Calculated properties

Compound & Symmetry & Case & Method & Remark & Result & lab value \\
\hline
CaMo2Al20 & Fd-3m & - & r2SCAN & - & volume 17 A^3/atom & - \\
In$_2$GeS$_5$ & C2/m & - & r2SCAN & - & E$_{form}$ -0.6 eV/atom & - \\
Cu$_4$VO$_4$ & Immm & - & HSE06 & - & theoretical band gap E$_g$ 1.7 eV & - \\
γ-CuI & F-43m & - & r2SCAN & - & volume 27 A^3/atom & volume 27.74 Å³/atom (diffraction) \\
RuV2O5 & P2/c & - & r2SCAN+U & - & largest site-resolved magnetic moment 1.46 μB; spontaneous magnetization 0.42 T; energy advantage of parallel spin alignment over the best alternative arrangement 5 meV per magnetic atom & - \\
KMn$_4$GaSe$_2$ & P4/mmm & - & r2SCAN & - & largest site-resolved magnetic moment 4.02 μB; spontaneous magnetization 0.00 T; energy advantage of parallel spin alignment over the best alternative arrangement -283 meV per magnetic atom & - \\
Ta$_{12}$CrAl$_5$C$_6$ & P-62m & - & r2SCAN & - & modulus of rigidity (G) 118 GPa; Young modulus 296 GPa & - \\
Ga$_2$SiN$_3$ & Pnnm & - & r2SCAN & - & net magnetization 0.0 μ_B/atom & - \\
scandium sesquiselenide & R-3c & - & r2SCAN+rVV10 & - & E$_{form}$ -1.9 eV/atom & - \\
Ti2W10Re3Mn & R-3m & (11-20) surface & r2SCAN & - & surface energy 3.3 J/m2 & - \\
Sr$_2$Al$_2$SiO$_7$ & P-42$_1$m & - & r2SCAN & - & E$_{form}$ -3.3 eV/atom & formation enthalpy -941.83 kcal/mol (298 K) \\
Li$_7$Mn$_{20}$O$_{40}$ & P1 & - & r2SCAN+U & - & Li-induced volumetric strain with respect to the empty framework 11.7 %; average potential vs. Li metal for complete Li removal 3.23 V; mean binding energy E$_b$ of the Li atoms 3.23 eV; decomposition energy after full lithium extraction (negative if stable) -67 meV per atom & - \\
trifluoroarsine & Ama2 & - & r2SCAN+rVV10 & - & E$_{form}$ -2.3 eV/atom & - \\
TbTiTaN$_4$ & Pnma & - & PET-OMat, harmonic, on a structure that the potential relaxed and DFT didn't & - & wavenumber of the lowest-lying q = 0 optical phonon computed with an ML potential (negative for an unstable mode) 57 cm⁻¹; ML-potential frequency of the top Gamma-point phonon excluding the LO shift 721 cm⁻¹; minimum phonon frequency over cell-doubling q-points with a machine-learned interatomic potential (negative values denote imaginary frequencies) 49 cm⁻¹; frequency of the most unstable phonon mode with a machine-learned interatomic potential (negative, or 0 if all modes are stable) 0 cm⁻¹; upper limit of the phonon spectrum predicted by an ML potential 816 cm⁻¹; MLIP-predicted mean phonon wavenumber 362 cm⁻¹ & - \\
Mg$_3$IrO$_6$ & R-3 & - & r2SCAN & - & E$_{form}$ -2.1 eV/atom & - \\
Gd$_3$O$_4$ & P-31m & - & r2SCAN & - & E$_{form}$ -3.5 eV/atom & - \\
dithulium trisulfide & C2/m & - & r2SCAN & 4f levels left out & theoretical smallest direct gap 2.37 eV & - \\
Heusler Au$_2$MnIn & - & - & PBEsol & the magnetic order is undecided & largest site-resolved magnetic moment 3.85 μB; spontaneous magnetization 0.66 T; spin polarization ratio at the Fermi energy (absolute value) 30 %; energy advantage of parallel spin alignment over the best alternative arrangement 1 meV per magnetic atom & - \\
NiHf(BO$_3$)$_2$ & R-3 & - & r2SCAN+U & - & E$_{form}$ -2.8 eV/atom & - \\
La2NbO4 & Ama2 & - & r2SCAN+rVV10 & - & E$_{form}$ -3.3 eV/atom & - \\
Zr6MnRu3Al2O2 & R-3m & - & r2SCAN & - & volume 16 A^3/atom & - \\
Ni$_4$Pd$_6$H & Cmmm & - & r2SCAN & - & mass per unit volume 10.68 g/cm3; atomisation energy per atom 4.12 eV/atom; total DOS at the Fermi energy 1.069 per eV per atom & - \\
WCu3As4 & Cmc21 & - & r2SCAN+rVV10 & - & mass per unit volume 8.96 g/cm3; E$_{compound}$ − E$_{competing}$ phases 128 meV per atom; atomisation energy per atom 4.04 eV/atom; total DOS at the Fermi energy 0.42 per eV per atom & - \\
TiFeAl & Cmcm & - & PBEsol & - & largest site-resolved magnetic moment 1.32 μB; spontaneous magnetization 0.25 T; spin polarization ratio at the Fermi energy (absolute value) 1 %; energy advantage of parallel spin alignment over the best alternative arrangement 8 meV per magnetic atom & - \\